{"compound": "cubic TiSrO₃", "space_group": "Pm-3m, no. 221", "expt.": "formation enthalpy -1671 kJ/mol (298 K, Kubaschewski's thermochemical tables)", "method": "r2SCAN+rVV10", "formation enthalpy [eV atom⁻¹]": -3.53}
{"compound": "Ca3La2Zr3S12", "space_group": "P-62m", "system": "no spin", "method": "r2SCAN", "computed electronic band gap [eV]": 1.36}
{"compound": "In₅Ge", "space_group": "Cmmm, no. 65", "method": "r2SCAN", "crystal density [g/cm³]": 7.03, "crystal binding energy relative to isolated atoms [eV atom⁻¹]": 2.54, "N(E_F) [per eV per atom]": 0.44}
{"compound": "La3BiO6", "space_group": "R-3", "system": "(0001) surface", "method": "r2SCAN", "ionization potential (IP) [eV]": 3.95}
{"compound": "In₃Fe", "space_group": "P4₂/mnm, no. 136", "system": "(212) face", "method": "r2SCAN+rVV10", "E_surf [J/m^2]": 0.95}
{"compound": "Ta3Cr3N", "space_group": "Fd-3m", "system": "compare: mixture", "method": "RPBE", "E_g (RPBE) [eV]": 0.00}
{"compound": "defect chalcopyrite Ga₂ZnSe₄", "method": "r2SCAN", "modulus of rigidity (G) [GPa]": 28, "Young's modulus [GPa]": 69}
{"compound": "ErAgTe2", "space_group": "P-421m", "method": "r2SCAN+rVV10", "bulk modulus B [GPa]": 50}
{"compound": "AlIn₁₅Ag₁₆Se₁₆S₁₆", "space_group": "C2, no. 5", "method": "HSEsol", "crystal density [g/cm³]": 5.40, "E_hull (compound itself excluded from the hull) [meV atom⁻¹]": 8}
{"compound": "LiSrPd2As2", "space_group": "P-3m1", "system": "(01-13) surface", "method": "r2SCAN", "WF [eV]": 4.15}
{"compound": "CaOHCl", "space_group": "P6₃mc, no. 186", "method": "r2SCAN+rVV10", "bulk modulus B [GPa]": 49}
{"compound": "orthorhombic MgSiN₂", "space_group": "Pna2₁, no. 33", "system": "C interstitial (Cᵢ)", "method": "r2SCAN", "volume change on inserting one C atom [Å³]": 14.3, "difference in total cell magnetic moment (with minus without one interstitial C atom) [μ_B]": 0.00}
{"compound": "W₅Li₇O₁₆", "space_group": "P-1, no. 2", "method": "r2SCAN+U", "modulus of rigidity (G) [GPa]": 41, "Young's modulus [GPa]": 106}
{"compound": "Ag2HgGeTeS3", "space_group": "Cm", "system": "interstitial Zn", "method": "a hydrogen-like model (on r2SCAN+rVV10's band mass)", "remark": "a hydrogen-like estimate", "donor ionisation energy (E_C − E_D) [eV]": 0.01, "ionisation energy of the defect's deepest level with respect to the closer band edge [eV]": 0.04}
{"compound": "Mn₂ThSi₂", "space_group": "I4/mmm, no. 139", "system": "(104) face", "method": "r2SCAN", "E_surf [J/m^2]": 1.61}
{"compound": "CrW₃", "space_group": "Fm-3m, no. 225", "system": "(331) face", "method": "r2SCAN", "E_surf [J/m^2]": 3.56}
{"compound": "TiAlFeO₅", "space_group": "Cmc2₁, no. 36", "method": "r2SCAN+U", "V/N [Å3/atom]": 10.8}
{"compound": "InRuSc", "space_group": "P-62m, no. 189", "method": "r2SCAN", "crystal density [g/cm³]": 7.75, "E_hull (compound itself excluded from the hull) [meV atom⁻¹]": 112, "crystal binding energy relative to isolated atoms [eV atom⁻¹]": 4.64, "N(E_F) [per eV per atom]": 0.79}
{"compound": "trigonal Na3InCl6", "space_group": "P-31c", "method": "HSE06", "computed electronic band gap [eV]": 5.36}
{"compound": "ErEuTe₂", "space_group": "R-3m, no. 166", "method": "r2SCAN+rVV10", "crystal density [g/cm³]": 7.82, "E_hull (compound itself excluded from the hull) [meV atom⁻¹]": -2, "N(E_F) [per eV per atom]": 0.42}
{"compound": "Ca3La3GaSi2", "space_group": "P-62m", "method": "r2SCAN+rVV10", "highest magnetic moment on any atom [μ_B]": 0.16, "magnetization [T]": 0.09, "absolute spin polarisation at the Fermi level [%]": 90}
{"compound": "Th5Co2", "space_group": "C2/c", "method": "r2SCAN", "formation enthalpy [eV atom⁻¹]": -0.12}
{"compound": "Ga₃ZnZr₃", "space_group": "C2/m, no. 12", "system": "(001) face", "method": "r2SCAN", "WF [eV]": 4.66}
{"compound": "MgGaAl", "space_group": "I41/amd", "method": "r2SCAN", "net magnetic moment μ [μB/atom]": 0.00}
{"compound": "CrGe₂", "space_group": "P6₂22, no. 180", "method": "PBEsol", "modulus of rigidity (G) [GPa]": 109, "Young's modulus [GPa]": 268}
{"compound": "SnMgF₆", "space_group": "R-3, no. 148", "method": "r2SCAN+rVV10", "V/N [Å3/atom]": 12.7}
{"compound": "Cd₄HgS₅", "space_group": "I-4, no. 82", "method": "r2SCAN+rVV10", "bulk modulus B [GPa]": 63}
{"compound": "Zr5InPb3", "space_group": "P63/mcm", "method": "r2SCAN", "elongation of the Wulff polyhedron": 1.03, "flatness of the equilibrium crystal habit": 1, "fraction of the Wulff shape covered by the predominant {hkl} family [%]": 44, "area-weighted mean surface energy from the Wulff construction [J/m^2]": 1.295, "E_form (5 nm NP) [eV atom⁻¹]": -0.176, "particle sphericity from the Wulff construction": 0.94}
{"compound": "Ag₅Pd₆Sb", "space_group": "Pmmm, no. 47", "method": "r2SCAN", "computed electronic band gap [eV]": 0.00}
{"compound": "rock-salt LaTe", "space_group": "Fm-3m", "expt.": "volume 32.91 Å³/atom (diffraction)", "method": "LDA", "V/N [Å3/atom]": 31.9}
{"compound": "Re₆La₄O₁₉", "space_group": "I23, no. 197", "method": "r2SCAN", "crystal density [g/cm³]": 8.85, "E_hull (compound itself excluded from the hull) [meV atom⁻¹]": -11, "crystal binding energy relative to isolated atoms [eV atom⁻¹]": 6.43, "N(E_F) [per eV per atom]": 0.09}
{"compound": "AgMg2GaTe4", "space_group": "I-42m", "system": "(110) surface", "method": "HSE06, as a correction to r2SCAN+rVV10", "ionization energy (HSE06) [eV]": 5.92, "E_vac − E_CBM (HSE06, most stable face) [eV]": 3.58}